First-principles data

With GFN1-xTB (tight binding), we obtain for Si2CGe in Pmn21 (+0.75% biaxial strain in the (001) plane) (remark: doubtful: it relaxed to a cell whose proportions differ from the given one's by over 8%) a cell volume per atom of 16.5 A^3/atom.

Calculations on orthorhombic CuGaSTe in Aem2 with GGA-PBE yield a cell volume per atom of 24.1 A^3/atom.

When PbF2 (Fm-3m) is measured, the band gap is 5.0 eV (cubic). With HSE, we obtain for β-PbF2 a calculated min. direct gap of 5.742 eV.

Calculations on Y3GaN4 in Cmmm (on the lattice of Y3InN4) with GLLB-SC yield a calculated band-gap energy of 1.92 eV.

With GGA-PBE, we obtain for ZnSiN2 in P3m1 (+1% uniaxial strain along [0001]) a cell volume per atom of 10.9 A^3/atom.

In experiments on Sn (I41/amd), the volume is 27.05 Å³/atom (diffraction). Calculations on hexagonal diamond Sn with GFN1-xTB (tight binding) yield a cell volume per atom of 34.5 A^3/atom.

With GGA-PBEsol, we obtain for tetragonal ordered Zn0.8Cd0.2S in I-4m2 a hole effective mass (harmonic mean over directions) of 0.348 mₑ.

With r²SCAN, we obtain for cubic LuSmIn2 in Fm-3m (remark: not the ground state) a cell volume per atom of 27.1 A^3/atom.

Calculations on tetragonal Rb2KMn2F7 in I4/mmm with PBE+U yield an a-axis length of 4.286 angstrom and a lattice constant c of 22.55 angstrom.

When Fe3O4 (Fd-3m) is measured, the ordered moment is 3.82 μB (for Fe, A site, polarized neutron diffraction). With AM05, we obtain for magnetite (Fe3O4) in Fd-3m a mean density of states in a window of roughly ±0.4 eV centred on E_F of 0.512 states/eV per atom, a spin polarization near the Fermi level of -63.48 % and a largest on-site spin moment of 3.275 μ_B.

With HSE06@PBE, we obtain for SnGeSeTe in R3m (+1% uniaxial strain along [0001]) a calculated band-gap energy of 0.68 eV.

Calculations on a sheet of AlOCl with GGA-PBE yield a CBM depth below vacuum of 1.87 eV.

With MACE-MPA-0 (machine-learned potential), we obtain for monoclinic VPtTe4 in P2/m (biaxially strained by -1.2% in the (001) plane) a strain energy E_s of 1.293 meV per atom and an average in-plane stress (σ_xx + σ_yy)/2 (tensile > 0) of -0.652 GPa.

Calculations on Zn2PbBi in Pm with GGA-PBE yield a mean density of states in a window of roughly ±0.2 eV centred on E_F of 0.412 states/eV per atom and an avg. Fermi velocity v_F of 9.397 10⁵ m/s.

Calculations on WMoO6 in P4/n (+0.5% biaxial strain in the (001) plane) with GGA-PBE yield a calculated band-gap energy of 0.41 eV.

With GGA-PBE, we obtain for Ba2CuO2Te in P4/mmm (+1% uniaxial strain along [001]) an a-axis length of 4.143 angstrom, a lattice constant c of 8.071 angstrom, a D_calc of 5.968 g/cm³, an avg. NN distance r_NN of 2.566 angstrom, a distance from barium to the closest atom in its first coordination shell of 2.755 angstrom and a longest center-to-vertex distance in the Ba coordination polyhedron of 2.755 angstrom.